Simulation summary

compound; symmetry; system; theory; remark; result; measured
Si2CN4; Aea2; +2.4% biaxial strain in the (001) plane, other dimensions held; DFT (PBEsol); -; average in-plane stress (σxx + σyy)/2 (tensile > 0) 10.15 GPa; -
CoPt2NiSi4; Pm; -; MACE-MPA-0 (machine-learned potential); -; cell volume per atom 13.6 A^3/atom; -
willemite-II Si₃N₄; I4̄3d; +1% biaxial strain in (111), no Poisson relaxation; GFN1-xTB (tight binding); -; calculated Eg 4.71 eV; unstrained Si3N4 (amorphous): band gap 5.0 eV (298 K)
wurtzite GaP; P6₃mc; -; DFT (PBE); -; "volumetric mass density 4.008 g cm⁻³; mean distance to the closest neighbouring atom 2.381 Å; length of lattice vector a 3.881 Å; unit-cell edge length c 6.396 Å; average distance from the Ga site to its 4 nearest neighbors 2.384 Å"; "GaP (F-43m): density 4.13 g/cm³ (theoretical density); GaP (P63mc): a = 3.842, c = 6.335 Å (nanostructure, synchrotron X-ray diffraction)"
perovskite MgGeO₃; -; -; LAK; doubtful: it includes the strain energy of another functional's geometry; heat of formation -2.29 eV per atom; MgGeO3 (phase not stated): formation enthalpy -1208.3 kJ/mol (298 K)
Al₃TaLaSr₃O₁₂; Amm2; uniaxial strain ε = +0.8% along [100]; MACE-MPA-0 (machine-learned potential); -; cell volume per atom 11.9 A^3/atom; -
ScLa; P4/mmm; under biaxial strain of +2% in the (001) plane; DFT (PBEsol); -; "N(E) within ~0.2 eV of EF 1.120 states/eV per atom; average Fermi velocity 3.996 10⁵ m/s"; -
C54-TiSi₂; -; uniaxial strain ε = -1% along [010]; DFT (PBEsol); -; cell volume per atom 13.7 A^3/atom; unstrained TiSi2 (Fddd): volume 14.14 Å³/atom (diffraction)
hexagonal WN; P6̄m2; -; AM05; -; "N(E) within ~0.2 eV of EF 0.488 states/eV per atom; average Fermi velocity 7.335 10⁵ m/s; Voigt–Reuss–Hill shear modulus 187.3 GPa; VRH-averaged elastic modulus E 488.3 GPa; elastic stiffness constant C11 701.5 GPa; elastic stiffness constant C12 213.2 GPa"; WN (phase not stated): Young's modulus 390 GPa (single crystal)
KH₂PO₃Te; Cm; -; r2SCAN meta-GGA; doubtful: it includes the strain energy of another functional's geometry; heat of formation -1.44 eV per atom; -
AlInO₃; R32; -; RPBE; -; CBM effective mass 0.26 m₀; -
Ti2GeSi3; C222; +1.5% uniaxial strain along [001], other dimensions held; DFT (PBE); -; calculated Eg 0.00 eV; -